PET-OMat-S (machine-learned potential) gives Nb4Mn (space group I4/m) (remark: without LO-TO splitting) a highest optical phonon frequency at Γ of 241 cm^-1.
PBEsol predicts that Ni₅AuSn₆ (space group R-3, #148) (ε_biax = -2.25% in the (0001) plane) (remark: without LO-TO splitting) has a highest optical phonon frequency at Γ of 246 cm^-1.
r2SCAN gives Y3SbSe2 (space group Immm) (on the lattice of Y3SbTe2) (remark: without LO-TO splitting) a highest optical phonon frequency at Γ of 179 cm^-1.
PET-OMat-S (machine-learned potential) predicts that Ga₄BAs₃Sb₂ (space group Cm, #8) (remark: without LO-TO splitting) has a highest optical phonon frequency at Γ of 556 cm^-1.
r2SCAN gives MnP-type platinum monogermanide (ε_biax = -3% in the (001) plane) (remark: without LO-TO splitting) a highest optical phonon frequency at Γ of 261 cm^-1.
SevenNet-0 (machine-learned potential) gives ZrPdNiGa (space group F-43m, #216) (remark: without LO-TO splitting) a highest optical phonon frequency at Γ of 165 cm^-1.
PBEsol predicts that Li3SbSe2Te2 (space group Cmm2) (remark: without LO-TO splitting) has a highest optical phonon frequency at Γ of 364 cm^-1.
PBEsol gives MnNi5 (space group P-6m2) (remark: without LO-TO splitting) a highest optical phonon frequency at Γ of 318 cm^-1.
r2SCAN gives manganese monogermanide (MnGe) (space group P2₁3, #198) (remark: without LO-TO splitting) a highest optical phonon frequency at Γ of 285 cm^-1.
PBEsol predicts that Sc2S2Te (space group Immm) (+1.5% biaxial strain in the (100) plane) (remark: without LO-TO splitting) has a highest optical phonon frequency at Γ of 304 cm^-1.
WC predicts that Rb₂MgHgF₆ (space group Fm-3m, #225) (remark: without LO-TO splitting) has a highest optical phonon frequency at Γ of 500 cm^-1.
PBEsol gives PbCdSn₂Te₄ (space group P2/m, #10) (uniaxially strained by -0.8% along [001]) (remark: without LO-TO splitting) a highest optical phonon frequency at Γ of 118 cm^-1.
r2SCAN gives MgLaNi₂P₂ (space group P-3m1, #164) (remark: without LO-TO splitting) a highest optical phonon frequency at Γ of 311 cm^-1.
r2SCAN gives zircon-type ScVO4 (space group I41/amd) (at 4 GPa) (remark: without LO-TO splitting) a highest optical phonon frequency at Γ of 960 cm^-1. Experiment gives ScVO4 (I41/amd) at ambient pressure a highest zone-centre phonon of 914.2 cm⁻¹ (powder, Raman).
r2SCAN predicts that Nb₂Ru (space group I4/mmm, #139) (remark: without LO-TO splitting) has a highest optical phonon frequency at Γ of 265 cm^-1.
PBEsol gives Ag₂HfCl₂Br₄ (space group C2/m, #12) (remark: without LO-TO splitting) a highest optical phonon frequency at Γ of 290 cm^-1.
PBEsol predicts that Ag₂HgGeSe₂Te₂ (space group Fmm2, #42) (remark: without LO-TO splitting) has a highest optical phonon frequency at Γ of 236 cm^-1.
PET-OMat-S (machine-learned potential) predicts that Ti₂VSi₆ (space group C222, #21) (remark: without LO-TO splitting) has a highest optical phonon frequency at Γ of 406 cm^-1.
SevenNet-l3i5+D3(BJ) (machine-learned potential) gives LuAuO (space group P4/nmm, #129) (remark: without LO-TO splitting) a highest optical phonon frequency at Γ of 507 cm^-1.
PET-OMAD-S (machine-learned potential) gives Cs₂MgGeTe₄ (space group I-42m, #121) (remark: without LO-TO splitting) a highest optical phonon frequency at Γ of 263 cm^-1.
SevenNet-0 (machine-learned potential) predicts that BaPdBiO₆ (space group P312, #149) (using the BaPdSbO₆ cell parameters) (remark: without LO-TO splitting) has a highest optical phonon frequency at Γ of 592 cm^-1.
r2SCAN gives Nb₂Ni (space group I4/mcm, #140) (remark: without LO-TO splitting) a highest optical phonon frequency at Γ of 317 cm^-1.
HSE06 gives CdZn₄S₅ (space group R3m, #160) (remark: without LO-TO splitting) a highest optical phonon frequency at Γ of 344 cm^-1.
PBEsol gives FeIr₄Ge₃ (space group P4/mmm, #123) (remark: without LO-TO splitting) a highest optical phonon frequency at Γ of 222 cm^-1.